Calculated properties

BiAsO4 (I41/a), -1% biaxial strain in the (110) plane by PBEsol -> calculated minimum direct band gap 3.004 eV
ordered Al₀.₅Ga₀.₅N (R3m, #160) by B1WC -> calculated minimum direct band gap 3.798 eV
ordered AlP₀.₅As₀.₅ (P-4m2, #115), biaxial ε∥ = -1%, (110) plane by PBEsol -> calculated minimum direct band gap 1.235 eV
zinc-blende ZnSe (F-43m), -1.5% uniaxial strain along [111] by HSE06 -> calculated minimum direct band gap 2.393 eV; vs experiment: unstrained ZnSe (F-43m): band gap = 2.67 eV (300 K, direct)
YZnAsO (P4/nmm, #129) by evGW0@r2SCAN -> calculated minimum direct band gap 1.917 eV; vs experiment: band gap = 1.9 eV (optical)
Ba₆S₅Te (C2/m, #12), [001]–[010] shear strain: +6.75% by HSE06 -> calculated minimum direct band gap 2.863 eV
2H-tungsten diselenide, biaxial ε∥ = +1.5%, (0001) plane by r2SCAN+rVV10 -> calculated minimum direct band gap 1.429 eV; vs experiment: unstrained WSe2 (P63/mmc): smallest direct gap = 1.62 eV (spectroscopic ellipsometry)
ZnAlAsSe (R3m), -0.5% biaxial strain in the (0001) plane by PBEsol -> calculated minimum direct band gap 1.331 eV
Sn₃S₂Se₄ (P-3m1, #164), biaxial ε∥ = +1.5%, (0001) plane by mTASK -> calculated minimum direct band gap 2.042 eV
AgInSnTe₄ (I-4, #82) by TASK -> calculated minimum direct band gap 1.353 eV
zirconium trisulfide (ZrS₃) (P2₁/m, #11), biaxially strained by -3.6% in the (001) plane, cell otherwise fixed by r2SCAN+D3(BJ) -> calculated minimum direct band gap 1.076 eV; vs experiment: unstrained ZrS3 (ZrSe3 type, P21/m): smallest direct gap = 2.57 eV (single crystal, E perpendicular to b, optical absorption)
ordered Ba₀.₇₅Ca₀.₂₅Te (Cmmm, #65), biaxially strained by +2% in the (001) plane, cell otherwise fixed by r2SCAN0 -> calculated minimum direct band gap 3.235 eV
wurtzite-kesterite silver zinc tin sulfide, biaxial ε∥ = +1.5%, (001) plane by HISS+SOC -> calculated minimum direct band gap 2.408 eV, E_strained − E_unstrained 2.885 meV/atom, mean in-plane stress (negative in compression) 1.338 GPa
Li₂Mg₂TlGaO₆ (C2, #5), biaxial ε∥ = +1.5%, (001) plane by HSE06 -> calculated minimum direct band gap 3.417 eV
Sc₂CS (R3m, #160), biaxial ε∥ = +2%, (0001) plane by HSE06 -> calculated minimum direct band gap 1.498 eV
LiSrAs (P-6m2, #187), fixed LiBaAs cell by GW (G₀W₀@PBEsol) -> calculated minimum direct band gap 1.326 eV
Sr₃BiBr₃ (Pm-3m, #221) by PBEsol -> calculated minimum direct band gap 1.364 eV
cadmium metatantalate (CdTa₂O₆) (Imm2, #44), fixed ZnTa₂O₆ cell by DD-RSH-CAM -> calculated minimum direct band gap 5.539 eV
K₂MgGeTe₄ (I-42m, #121), fixed K₂MgSnTe₄ cell by HSE06 -> calculated minimum direct band gap 1.595 eV
Cd₂Pb₃S₂Te₃ (R3m, #160) by r2SCAN+rVV10 -> calculated minimum direct band gap 0.519 eV
chalcopyrite zinc germanium arsenide (I-42d, #122), biaxial ε∥ = +1.2%, (110) plane by evGW0@r2SCAN -> calculated minimum direct band gap 1.052 eV; vs experiment: unstrained ZnGeAs2 (chalcopyrite, I-42d): band gap = 1.16 eV
Zn₃WN₄ (I-42m, #121), biaxial ε∥ = -3%, (100) plane by PBEsol -> calculated minimum direct band gap 2.178 eV
Rb₂HfBr₆ (I4/m, #87) by evGW0@r2SCAN -> calculated minimum direct band gap 5.984 eV
zirconium disulfide (ZrS₂) (R-3m, #166) by HSE06 -> calculated minimum direct band gap 2.381 eV